Computed values

| formula | symmetry | case | method | volume [Å³ per atom] | measured |
|---|---|---|---|---|---|
| orthorhombic TaNi3 | - | (001) in-plane biaxial strain of -1.5% | EAM (force field) | 12 | unstrained TaNi3 (Pmmn): volume 12.34 Å³/atom (diffraction) |
| Hg3Be2S5 | R3m | -3% uniaxial deformation along [0001] | PBEsol | 20 | - |